Crystal  Space group  Case  Functional  Remark  Result  experiment
MgHfN2  P3m1  -  PET-OMAD-S+D3(BJ) (machine-learned potential)  -  Hill-averaged shear modulus G$_H$ 49.42 GPa; E$_{VRH}$ 136.1 GPa; single-crystal elastic constant C11 357.1 GPa; single-crystal elastic constant C12 125.1 GPa; single-crystal elastic constant C13 79.93 GPa; single-crystal elastic constant C33 377.5 GPa  -
Al6N2P3As  P3m1  -  DFT-r2SCAN  -  Hill-averaged shear modulus G$_H$ 50.35 GPa; E$_{VRH}$ 130.1 GPa; single-crystal elastic constant C11 163.9 GPa; single-crystal elastic constant C12 74.37 GPa; single-crystal elastic constant C13 59.46 GPa; single-crystal elastic constant C33 226.6 GPa  -
HfO$_2$  #225  constrained to the NpO$_2$ lattice  DFT-PBEsol  -  Hill-averaged shear modulus G$_H$ 65.86 GPa; E$_{VRH}$ 166.4 GPa; single-crystal elastic constant C11 373.6 GPa; single-crystal elastic constant C12 -11.00 GPa; single-crystal elastic constant C44 25.72 GPa  unstrained HfO2 (P21/c): shear modulus 109.2 GPa (powder, sonic resonance at room temperature); unstrained HfO2 (monoclinic, P21/c): Young's modulus 240 GPa (298 K)
ScInTa$_2$O$_8$  #3  -  SevenNet-l3i5 (machine-learned potential)  -  Hill-averaged shear modulus G$_H$ 64.96 GPa; E$_{VRH}$ 172.5 GPa; Poisson's ratio (Voigt–Reuss–Hill average) 0.328; speed of sound (longitudinal, polycrystalline) 5.879 km/s; isotropic aggregate V$_S$ 2.977 km/s; Debye characteristic temperature from elastic data 430.8 K  -
HfZrNiCo  #216  -  MACE-MPA-0 (machine-learned potential)  -  Hill-averaged shear modulus G$_H$ 36.02 GPa; E$_{VRH}$ 99.40 GPa; single-crystal elastic constant C11 190.3 GPa; single-crystal elastic constant C12 111.7 GPa; single-crystal elastic constant C44 33.98 GPa; Poisson's ratio (Voigt–Reuss–Hill average) 0.380  -
CO2  P42/mnm  -  rVV10  -  Hill-averaged shear modulus G$_H$ 4.60 GPa; E$_{VRH}$ 11.96 GPa; ΔE (vs. Pnma phase) -4.26 meV atom⁻¹; Poisson's ratio (Voigt–Reuss–Hill average) 0.300  CO2 (Pa-3): Poisson's ratio 0.26 (80 K); CO2 (solid, Pa-3): Young's modulus 13.12 GPa (80 K)
C$_{12}$H$_{24}$N$_2$Se$_2$  #2  -  rVV10  -  Hill-averaged shear modulus G$_H$ 4.87 GPa; E$_{VRH}$ 12.88 GPa; Poisson's ratio (Voigt–Reuss–Hill average) 0.324  -
Al$_5$GaNP$_3$As$_2$  #6  -  GFN1-xTB (tight binding)  -  Hill-averaged shear modulus G$_H$ 33.12 GPa; E$_{VRH}$ 85.69 GPa; Poisson's ratio (Voigt–Reuss–Hill average) 0.294; theoretical Vickers hardness (H$_v$, empirical model) 5.000 GPa; speed of sound (longitudinal, polycrystalline) 5.962 km/s; isotropic aggregate V$_S$ 3.222 km/s  -
Fe$_3$Pt$_2$PdNi$_2$  #47  -  EAM (force field)  -  Hill-averaged shear modulus G$_H$ 45.28 GPa; E$_{VRH}$ 125.6 GPa; Poisson's ratio (Voigt–Reuss–Hill average) 0.387; speed of sound (longitudinal, polycrystalline) 4.313 km/s; isotropic aggregate V$_S$ 1.852 km/s; Debye characteristic temperature from elastic data 270.0 K  -
anatase TiO$_2$  -  -  MACE-MPA-0 (machine-learned potential)  -  Hill-averaged shear modulus G$_H$ 55.64 GPa; E$_{VRH}$ 151.0 GPa; ΔE (vs. Pbcn phase) -35.12 meV atom⁻¹; Poisson's ratio (Voigt–Reuss–Hill average) 0.357; speed of sound (longitudinal, polycrystalline) 8.174 km/s; isotropic aggregate V$_S$ 3.855 km/s  TiO2 (phase not stated): Young's modulus 282 GPa (ceramic, 298 K, extrapolated to zero porosity); TiO2 (rutile, P42/mnm): shear modulus 112.04 GPa (single crystal, 298 K, Hill average from single-crystal constants, ultrasonic pulse), Poisson's ratio 0.27, longitudinal speed of sound 9.2 km/s (single crystal, 298 K, Hill average from single-crystal constants, Brillouin scattering), transverse speed of sound 5.04 km/s (isotropic polycrystalline average)
GaSc3N3As  P3m1  -  SevenNet-l3i5 (machine-learned potential)  doubtful: it relaxed to a cell whose proportions differ from the given one's by over 8%  Hill-averaged shear modulus G$_H$ 16.60 GPa; E$_{VRH}$ 47.43 GPa; single-crystal elastic constant C11 152.8 GPa; single-crystal elastic constant C12 81.79 GPa; single-crystal elastic constant C13 92.81 GPa; single-crystal elastic constant C33 156.7 GPa  -
Sc$_2$Ni$_2$S$_7$  #227  -  PET-OMAD-S (machine-learned potential)  -  Hill-averaged shear modulus G$_H$ 32.62 GPa; E$_{VRH}$ 88.80 GPa; single-crystal elastic constant C11 144.0 GPa; single-crystal elastic constant C12 87.80 GPa; single-crystal elastic constant C44 36.05 GPa; Poisson's ratio (Voigt–Reuss–Hill average) 0.361  -
SiSb4Se7  P-3m1  on the lattice of SiBi4Se7  BEEF-vdW  -  Hill-averaged shear modulus G$_H$ 10.87 GPa; E$_{VRH}$ 26.28 GPa; single-crystal elastic constant C11 62.74 GPa; single-crystal elastic constant C12 12.38 GPa; single-crystal elastic constant C13 4.07 GPa  -
CuAlF$_6$  #143  -  SevenNet-l3i5 (machine-learned potential)  -  Hill-averaged shear modulus G$_H$ 41.46 GPa; E$_{VRH}$ 90.65 GPa; highest zone-center phonon frequency of the computed cell 630.8 cm-1; energy relative to the R-3 ordering -21.36 meV atom⁻¹; Poisson's ratio (Voigt–Reuss–Hill average) 0.093; speed of sound (longitudinal, polycrystalline) 5.041 km/s  -
Ir$_7$Ni  #225  -  SevenNet-0 (machine-learned potential)  -  Hill-averaged shear modulus G$_H$ 75.56 GPa; E$_{VRH}$ 210.7 GPa; single-crystal elastic constant C11 395.0 GPa; single-crystal elastic constant C12 301.5 GPa; single-crystal elastic constant C44 104.2 GPa; Poisson's ratio (Voigt–Reuss–Hill average) 0.394  -
In4AlAs5  Cm  -  PET-OMat-S (machine-learned potential)  -  Hill-averaged shear modulus G$_H$ 27.87 GPa; E$_{VRH}$ 70.80 GPa; Poisson's ratio (Voigt–Reuss–Hill average) 0.270; theoretical Vickers hardness (H$_v$, empirical model) 4.208 GPa; speed of sound (longitudinal, polycrystalline) 4.185 km/s; isotropic aggregate V$_S$ 2.348 km/s  -
Ba$_4$PBiO  #107  -  MACE-MPA-0 (machine-learned potential)  -  Hill-averaged shear modulus G$_H$ 15.99 GPa; E$_{VRH}$ 41.42 GPa; single-crystal elastic constant C11 56.36 GPa; single-crystal elastic constant C12 26.42 GPa; single-crystal elastic constant C13 18.38 GPa; single-crystal elastic constant C33 63.99 GPa  -
Cs$_2$TlAlCl$_6$  #225  constrained to the Cs$_2$TlRhCl$_6$ lattice  DFT-r2SCAN  -  Hill-averaged shear modulus G$_H$ 10.15 GPa; E$_{VRH}$ 26.99 GPa; single-crystal elastic constant C11 54.64 GPa; single-crystal elastic constant C12 12.35 GPa; single-crystal elastic constant C44 5.91 GPa  -
Hf$_2$Ti$_2$BiSb  #107  -  PET-MAD-S 1.6 (machine-learned potential)  -  Hill-averaged shear modulus G$_H$ 32.91 GPa; E$_{VRH}$ 89.71 GPa; single-crystal elastic constant C11 129.8 GPa; single-crystal elastic constant C12 94.42 GPa; single-crystal elastic constant C13 95.67 GPa; single-crystal elastic constant C33 155.0 GPa  -
BaIn$_4$As$_2$  #12  -  PET-OMAD-S (machine-learned potential)  -  Hill-averaged shear modulus G$_H$ 8.56 GPa; E$_{VRH}$ 23.98 GPa; Poisson's ratio (Voigt–Reuss–Hill average) 0.400; speed of sound (longitudinal, polycrystalline) 2.820 km/s; isotropic aggregate V$_S$ 1.150 km/s; Debye characteristic temperature from elastic data 128.6 K  -
CrFeCo4Al2  R-3m  -  SevenNet-0 (machine-learned potential)  -  Hill-averaged shear modulus G$_H$ 50.06 GPa; E$_{VRH}$ 137.6 GPa; single-crystal elastic constant C11 269.6 GPa; single-crystal elastic constant C12 161.7 GPa; single-crystal elastic constant C13 123.1 GPa; single-crystal elastic constant C33 293.5 GPa  -
Eu2CuH6  P-3m1  -  MACE-MPA-0 (machine-learned potential)  -  Hill-averaged shear modulus G$_H$ 43.55 GPa; E$_{VRH}$ 106.1 GPa; single-crystal elastic constant C11 111.1 GPa; single-crystal elastic constant C12 37.23 GPa; single-crystal elastic constant C13 33.18 GPa; single-crystal elastic constant C33 137.3 GPa  -
TaTi$_2$Mo$_{13}$  #123  -  DFT-PBEsol  -  Hill-averaged shear modulus G$_H$ 101.0 GPa; E$_{VRH}$ 267.4 GPa; single-crystal elastic constant C11 435.4 GPa; single-crystal elastic constant C12 165.1 GPa; single-crystal elastic constant C13 160.5 GPa; single-crystal elastic constant C33 437.6 GPa  -
Sr2Mo2CP2  C2/m  -  MACE-MPA-0 (machine-learned potential)  -  Hill-averaged shear modulus G$_H$ 36.80 GPa; E$_{VRH}$ 95.52 GPa; Poisson's ratio (Voigt–Reuss–Hill average) 0.298; speed of sound (longitudinal, polycrystalline) 4.938 km/s; isotropic aggregate V$_S$ 2.650 km/s; Debye characteristic temperature from elastic data 324.7 K  -